SnO2 (P3_221) was studied in DFT-LDA, where its volume equals 15.4 Å³/atom. In the lab, SnO2 (P42/mnm) shows a volume of 11.91 Å³/atom (diffraction).

Within r2SCAN meta-GGA, MgHgSeTe(11-20) (R3m) (t_film = 6.7 Å) is found to have a mean distance to the nearest neighbour of 2.628 Å, a distance between the film's outermost nuclei of 5.150 Å and a shortest distance between two atoms of 2.520 Å.

An atomically thin sheet of AlN was studied in r2SCAN meta-GGA, where its electron affinity equals 2.09 eV.

Within DFT (PBEsol), a neutral Se vacancy in HfSiSe (P4/nmm) (under -1% of biaxial strain in the (001) plane, 24-atom cell, from the pure elements) is found to have a formation energy of 3.48 eV.

zinc-blende CuCl(1 1 0) (F-43m) (t_film = 9.6 Å) was studied in DFT (PBE) (remark: doubtful: the cells may differ in a second way, such as a distortion that only some of them made, so their differences needn't come from the stated change), where its electron affinity equals 4.09 eV.

Sulfur on the selenium site (S_Se) (site 3 of 4) in Bi3Sb3Se4Te5 (P1) (site fraction 1/8) was studied in SevenNet-0+D3(BJ) (machine-learned potential), where its substitution energy equals -0.02 eV.

Within HSE06@PBE, HgMg2SeTe2(1 0 0) (Imm2) (t_film = 6.7 Å) is found to have a calculated smallest direct gap of 2.320 eV.

Within PET-OMAD-S (machine-learned potential), Ti2VCN2 (P-3m1) is found to have a volume of 9.2 Å³/atom.

zinc-blende TiC was studied in DFT (PBEsol) (remark: doubtful: it includes the strain energy of another functional's geometry), where its formation energy equals -0.13 eV/atom. Measurements on TiC (face-centred cubic, Fm-3m) find a formation enthalpy of -183.8 kJ/mol, or -0.9525 eV/atom (298 K).

Within HSE06 hybrid DFT, bismuth on the tin site (Bi_Sn) (next to 3 S and 3 Se) in a sheet of Sn3S2Se4 (site fraction 1/9) is found to have a calculated widest gap near the Fermi level of 1.062 eV, a calculated gap between filled and empty levels of 0.311 eV, a net spin moment of the cell of 1 μB and a largest spin moment on one atom of 0.159 μB.

Within PET-OMat-S (machine-learned potential), CdPb2Cl6 (P-31m) is found to have a formation energy of -1.28 eV/atom.

YTaSi2(0 1 0) (Pmc2_1) (t_film = 15.9 Å) was studied in DFT (PBE) (remark: doubtful: it includes the strain energy of another functional's geometry), where its surface energy equals 1.50 J/m2.

Within MACE-MPA-0 (machine-learned potential), W6Mo (R-3) is found to have a volume of 16.0 Å³/atom.

Within DFT (PBEsol), InGa2Al2N5 (Cm) is found to have a calculated widest gap near the Fermi level of 1.572 eV and a calculated gap between filled and empty levels of 1.572 eV.

A neutral nitrogen monovacancy (V_N) in WC-type NbN (P-6m2) (periodic cell with 36 atoms) was studied in rSCAN, where its density of states within about 0.4 eV of the Fermi level equals 0.188 states/eV per atom.

B2NP(11-20) (P3m1) (t_film = 4.3 Å) was studied in HSE06@PBE, where its electron affinity equals 4.88 eV.